Computed values

When Ta₄Ru₂NiAl₉ (#99) is calculated with MGGAC, the electronic DOS in a window of about ±0.4 eV centered on the Fermi energy is 0.586 states/eV per atom.
We ran DFT-r2SCAN on NbMoWPt₂Si₆ (#1) (0% unlike-species pairs, P1 ordering) (remark: doubtful: the average over energy may be far from the value at the Fermi level itself, and can even change the other way) and found that its electronic DOS in a window of about ±0.4 eV centered on the Fermi energy is 0.441 states/eV per atom.
When UNi₂B₂C (#139) is calculated with PBEsol+SOC, the electronic DOS in a window of about ±0.4 eV centered on the Fermi energy is 0.984 states/eV per atom, the maximum spin magnetic moment on a single atom is 0.792 μ_B and the largest orbital moment magnitude on any atom is 1.027 μ_B.
We ran TM on Cu₅Co₇ (#156) and found that its electronic DOS in a window of about ±0.4 eV centered on the Fermi energy is 0.726 states/eV per atom, its DOS spin polarization near EF is -54.43 % and its maximum spin magnetic moment on a single atom is 1.672 μ_B.
When ZrPt₅Co₂ (#139) (FM spin arrangement) is calculated with DFT-r2SCAN, the electronic DOS in a window of about ±0.4 eV centered on the Fermi energy is 0.698 states/eV per atom, the DOS spin polarization near EF is -40.32 % and the maximum spin magnetic moment on a single atom is 2.219 μ_B.
When WTa₃Te₈ (#187) (at p = 4 GPa) is calculated with r2SCAN+rVV10, the electronic DOS in a window of about ±0.4 eV centered on the Fermi energy is 0.534 states/eV per atom.
When Ga₇P₃AsSb₃ (#44) (in the unit cell of In₇P₃AsSb₃) is calculated with DFT-r2SCAN (remark: doubtful: the cells may differ in a second way, such as a distortion that only some of them made, so their differences needn't come from the stated change), the electronic DOS in a window of about ±0.4 eV centered on the Fermi energy is 0.489 states/eV per atom.
When TaNb₂MoS₈ (#187) (uniaxially strained by +1.5% along [1-100]) is calculated with r2SCAN+D3(BJ), the electronic DOS in a window of about ±0.4 eV centered on the Fermi energy is 0.511 states/eV per atom, the E_strain is 2.216 meV/atom and the uniaxial stress (tension positive) is 2.549 GPa.
When Sc₈BiSbTe₆ (#42) (uniaxially strained by +1% along [010]) is calculated with DFT-r2SCAN, the electronic DOS in a window of about ±0.4 eV centered on the Fermi energy is 0.619 states/eV per atom, the E_strain is 0.675 meV/atom and the uniaxial stress (tension positive) is 0.693 GPa.
When Mn₃NbZn₈ (#156) (at p = 5 GPa) is calculated with DFT-r2SCAN, the electronic DOS in a window of about ±0.4 eV centered on the Fermi energy is 0.441 states/eV per atom, the DOS spin polarization near EF is -21.04 % and the maximum spin magnetic moment on a single atom is 3.955 μ_B.
When C₁₀H₆Cl₂AgI₄N₂ (#2) (in the unit cell of C₁₀H₆Cl₂CuI₄N₂) is calculated with HSE06+D3(BJ), the electronic DOS in a window of about ±0.4 eV centered on the Fermi energy is 0.112 states/eV per atom.
When Mn₂ReAl₅ (#38) is calculated with DFT (LDA), the electronic DOS in a window of about ±0.4 eV centered on the Fermi energy is 0.605 states/eV per atom, the DOS spin polarization near EF is -10.45 % and the maximum spin magnetic moment on a single atom is 2.273 μ_B.
When VTeS (#10) (FM spin arrangement) is calculated with HISS, the electronic DOS in a window of about ±0.4 eV centered on the Fermi energy is 0.187 states/eV per atom, the DOS spin polarization near EF is 43.79 % and the maximum spin magnetic moment on a single atom is 1.752 μ_B.
We ran BEEF-vdW on Pt₂Ni₉Ge (#123) and found that its electronic DOS in a window of about ±0.4 eV centered on the Fermi energy is 1.339 states/eV per atom, its DOS spin polarization near EF is -37.56 % and its maximum spin magnetic moment on a single atom is 0.672 μ_B.
We ran DFT-r2SCAN on In₅Ga₂As₂Sb₅ (#160) (at p = 3 GPa) and found that its electronic DOS in a window of about ±0.4 eV centered on the Fermi energy is 0.043 states/eV per atom.
When CuClI (P-1) (P-1 order with 54% unlike pairs) is calculated with DFT-r2SCAN, the electronic DOS in a window of about ±0.4 eV centered on the Fermi energy is 0.514 states/eV per atom.
When In₂BN₂Sb (#156) is calculated with optB88-vdW, the electronic DOS in a window of about ±0.4 eV centered on the Fermi energy is 0.131 states/eV per atom.
When ZrIr2SiGe (I4mm) is calculated with DFT (LDA), the electronic DOS in a window of about ±0.4 eV centered on the Fermi energy is 0.370 states/eV per atom.
We ran HSE06+D3(BJ) on NbW₃S₃Se₅ (#156) (ε_biax = +1% in the (0001) plane) and found that its electronic DOS in a window of about ±0.4 eV centered on the Fermi energy is 0.201 states/eV per atom.
When Na₂VS₂F (#12) is calculated with DFT-PBEsol, the electronic DOS in a window of about ±0.4 eV centered on the Fermi energy is 0.436 states/eV per atom and the maximum spin magnetic moment on a single atom is 1.417 μ_B.
When Pb4Fe3O8Cl (P4/mmm) (at 3 GPa) is calculated with DFT-r2SCAN, the electronic DOS in a window of about ±0.4 eV centered on the Fermi energy is 0.172 states/eV per atom, the DOS spin polarization near EF is -62.20 % and the maximum spin magnetic moment on a single atom is 4.087 μ_B. When Pb4Fe3O8Cl (P4/mmm) is measured, the ordered moment is 3.94 μB (for Fe, at 10 K, by neutron diffraction, on a powder).
We ran r2SCAN+rVV10 on Ga3B3N4P2 (P3m1) and found that its electronic DOS in a window of about ±0.4 eV centered on the Fermi energy is 0.089 states/eV per atom.
When ordered La₄ScSbSe₀.₅S₁.₅ (#12) (in the unit cell of La₈Al₂Sb₂SeS₃) is calculated with HISS, the electronic DOS in a window of about ±0.4 eV centered on the Fermi energy is 0.577 states/eV per atom.
When TaMoSSe₃ (#164) (at p = 8 GPa) is calculated with HSE06+D3(BJ), the electronic DOS in a window of about ±0.4 eV centered on the Fermi energy is 0.287 states/eV per atom, the Voigt–Reuss–Hill shear modulus is 61.38 GPa, the E_VRH is 155.4 GPa, the elastic stiffness constant C11 is 242.1 GPa, the elastic stiffness constant C12 is 78.66 GPa and the elastic stiffness constant C13 is 42.66 GPa.